Calculations on Fe3Pd4Ni2Si3 [P-3m1, trigonal] with MACE-MPA-0 (machine-learned potential) (remark: without LO-TO splitting) yield a highest phonon wavenumber at q = 0 (without LO–TO splitting) of 322 cm⁻¹.
With mBJ, we obtain for CdZnSSe [P3m1, trigonal] (biaxially strained by +2% in the (0001) plane, cell otherwise fixed) a calculated energy gap of 2.04 eV. Experiment gives Cd0.5Zn0.5S0.5Se0.5 (wurtzite, P63mc) a band gap of 2.45 eV (film, 300 K, optical transmission).
With revPBE, we obtain for In3GaAl2N6 [Cm, monoclinic] a harmonic mean of the directional hole effective masses of 0.359 m₀.
Calculations on MgSn2CoO4 [Pm] with DFT-PBEsol yield a density of 5.692 g/cm³, a mean nearest-neighbour (NN) spacing of 2.050 angstrom, a unit cell dimension a of 5.685 angstrom, a b of 3.368 angstrom, a cell length c of 11.83 angstrom and a lattice parameter β (conventional cell) of 97.86 °.
With DFT-PBEsol, we obtain for In3GaAs4 [Cm, monoclinic] a unit cell dimension a of 14.03 angstrom, a b of 4.226 angstrom, a cell length c of 7.333 angstrom, a density of 5.538 g/cm³, a mean nearest-neighbour (NN) spacing of 2.543 angstrom and a lattice parameter β (conventional cell) of 99.96 °.
With LAK, we obtain for CaMg2PBi [P3m1] (+2.4% biaxial strain in the (11-20) plane) a harmonic mean of the directional hole effective masses of 0.212 m₀, an E_strain of 8.224 meV/atom and an average in-plane stress (tensile positive) of 2.046 GPa.
With DFT-PBEsol, we obtain for InGa2Al3N6 [Cm] a unit cell dimension a of 5.552 angstrom, a b of 9.603 angstrom, a cell length c of 5.171 angstrom, a density of 5.050 g/cm³, a mean nearest-neighbour (NN) spacing of 1.920 angstrom and a lattice parameter β (conventional cell) of 90.05 °.
With DFT-PBEsol, we obtain for a two-dimensional structure of Al4Te2SeS a mean nearest-neighbour (NN) spacing of 2.501 angstrom, an out-of-plane distance between the outermost atoms of 5.077 angstrom, a unit cell dimension a of 3.849 angstrom, a b of 6.658 angstrom and an average distance from the Al site to its 4 nearest neighbors of 2.542 angstrom.
With r2SCAN+SOC, we obtain for SnNbGe2 [P-4m2] an electronic DOS in a window of about ±0.2 eV centered on the Fermi energy of 0.752 states/eV per atom and an average Fermi velocity of 3.527 10⁵ m/s.
With LAK, we obtain for Na2H8AsPO10 [Pm, monoclinic] an electron effective mass of 0.57 m₀.
Calculations on AlB3N3P [P3m1, trigonal] (at 0.5 GPa) with PBE+D3(BJ) yield a volume per atom of 8.2 Å³/atom.
Calculations on CdZnS2 [P3m1] with PET-MAD-S 1.6 (machine-learned potential) yield an E_f of -0.89 eV/atom.
With DFT (r2SCAN), we obtain for HfNbN2 [P4/mmm] (remark: doubtful) an average Fermi velocity of 8.440 10⁵ m/s.
Calculations on V2InC [P63/mmc, hexagonal] (biaxially strained by +3% in the (0001) plane, cell otherwise fixed) with DFT (r2SCAN) (remark: doubtful) yield an E_strain of 24.28 meV/atom.
Calculations on In3GaSbBi3 [Pmm2, orthorhombic] with DFT-PBEsol yield a calculated energy gap of 0.00 eV.
Calculations on Ni2CuIn [F-43m, cubic] with MACE-MPA-0 (machine-learned potential) yield a lowest optical phonon frequency at Γ (imaginary shown as negative) of 126.7 cm⁻¹.
With DFT-PBE, we obtain for epsilon-iron monosilicide (uniaxial strain ∥ [111]: -3%) (remark: doubtful: the gap is so narrow that the bands may be crossed or inverted) a calculated E_g (direct) of 0.139 eV. Experiment gives unstrained FeSi (P213) a smallest direct gap of 0.08 eV (single crystal, 4.2 K, infrared reflectivity and THz spectroscopy).
Calculations on titanium disulfide [P-3m1, trigonal] (using the ZrS2 cell parameters) with PBE+D3(BJ) (remark: without LO-TO splitting) yield a highest phonon wavenumber at q = 0 (without LO–TO splitting) of 296 cm⁻¹.
With PBE+D3(BJ), we obtain for Hf2TiS6 [P-3m1, trigonal] a unit cell dimension a of 3.530 angstrom, a cell length c of 17.03 angstrom, a density of 5.395 g/cm³ and a mean nearest-neighbour (NN) spacing of 2.497 angstrom.
Calculations on La2ScTaO7 [Cmmm] (on the lattice of La2LuTaO7) with hybrid DFT (HSE06) yield a calculated energy gap of 4.27 eV.
With WC, we obtain for La2NiIn5Ga5 [I-4m2] (+1.6% biaxial strain in the (001) plane) an electronic DOS in a window of about ±0.4 eV centered on the Fermi energy of 0.377 states/eV per atom.
Calculations on Fe9PtPd2 [Cmmm, orthorhombic] (+1.8% [100]/[010] shear strain) with DFT-PBEsol yield an electronic DOS in a window of about ±0.4 eV centered on the Fermi energy of 1.125 states/eV per atom, a spin polarisation of the electronic states near the Fermi level of -45.41 %, a largest local magnetic moment (spin contribution) of 2.646 μB, an E_strain of 0.244 meV/atom and a shearing stress of 0.307 GPa.
Calculations on Ba4EuHf4S13 [I4/mmm, tetragonal] with PBE+U yield a net spin moment of 0.32 μ_B/atom.
With DFT-PBE, we obtain for antifluorite Li2Te [Fm-3m] a volume per atom of 23.1 Å³/atom. In the lab, it shows a volume of 22.93 Å³/atom (diffraction).